First-principles data

DFT-r2SCAN gives MnSn₂ (#140) a cell volume per atom of 21.1 Å³ per atom. Experiment gives it a volume of 19.94 Å³/atom (157 K, diffraction).